DFT results

Within vdW-DF-cx, delta-tungsten mononitride is found to have a volume of 10.1 Å³/atom. As measured, it has a volume of 10.23 Å³/atom (diffraction).